Computed values

With GW (G0W0@PBE), we obtain for BaAlGeH (space group P3m1) a calculated direct gap E_g,dir of 1.465 eV.

With GGA-PBEsol, we obtain for AlGa₃N₂Sb₂ (space group Cm) (at 3 GPa) a length of lattice vector a of 11.86 Å, a cell length b of 3.059 Å, a c of 8.621 Å, a crystal density of 6.262 g cm⁻³, a nearest-neighbor distance averaged over all atoms of 2.132 Å and a min. Al–1NN distance of 1.922 Å.

Calculations on CaCO₃ (space group Ama2) (+2% biaxial strain in the (001) plane) with GGA-PBE yield a longest Ca bond length in the first coordination shell of 2.469 Å and an out-of-plane strain ε_⊥ for the (001) orientation of -2.299 %.

With LDA, we obtain for PtMn (space group P4/mmm) a density of states within about 0.4 eV of the Fermi energy of 0.668 states/eV per atom and a largest local magnetic moment (spin contribution) of 3.417 Bohr magnetons. Measurements on it find an ordered moment of 4.3 μB (powder, for Mn, 295 K, neutron diffraction).

Calculations on CuInC2O6 (space group R-3) (+2.25% biaxial strain in the (0001) plane, other dimensions held) with GGA-PBE yield an energy relative to the unstrained structure of 6.430 meV atom⁻¹ and a direction-averaged in-plane stress σ_ip (positive for tension) of 4.597 GPa.

Calculations on Zn₅HgS₆ (space group P3m1) with LDA yield a compression modulus of 81 GPa.

With PBE+D3(BJ), we obtain for VZrSSe₃ (space group P3m1) a total magnetic moment per atom of 0.2 Bohr magnetons per atom.

Calculations on SbAlP₂ (space group R3m) with MS2 yield a volume per atom of 26 Å^3/atom.

Calculations on Ag₂In₃ (space group C2/m) with GGA-PBEsol (remark: doubtful: the k-mesh, or the interpolation on it, may be too coarse) yield a longest In bond length in the first coordination shell of 3.295 Å.

Calculations on Pb2ZrTiO6 (space group Pmm2) (+1.5% biaxial strain in the (010) plane) with LDA yield an energy relative to the unstrained structure of 3.859 meV atom⁻¹ and a direction-averaged in-plane stress σ_ip (positive for tension) of 2.991 GPa.

Calculations on a sheet of In6Se5S with PBE+D4 yield a calculated band gap of 1.5 eV.

With PET-OMAD-S (machine-learned potential), we obtain for TiCo₂Al₂ (space group I4mm) (+2% uniaxial strain along [100], other dimensions held) an energy relative to the unstrained structure of 3.905 meV atom⁻¹ and a uniaxial stress σ (positive in tension) of 4.866 GPa.

Calculations on K₂MnCoF₆ (space group P4/mmm) (+2.4% uniaxial strain along [100], other dimensions held) with PET-OMat-S (machine-learned potential) (remark: not the ground state) yield an energy relative to the unstrained structure of 2.790 meV atom⁻¹ and a uniaxial stress σ (positive in tension) of 2.411 GPa.

Calculations on cinnabar-type CdTe with PBE+D4 yield a calculated direct gap E_g,dir of 0.639 eV. In the lab, CdTe (F-43m) shows a band gap of 1.45 eV (bulk).

With GGA-PBE, we obtain for a nanosheet of TaSSe (remark: doubtful) a work function Φ of 5.7 eV.

With GGA-PBEsol, we obtain for Pb₂FeN₂ (space group I4/mmm) (remark: not the ground state) a volume per atom of 17 Å^3/atom.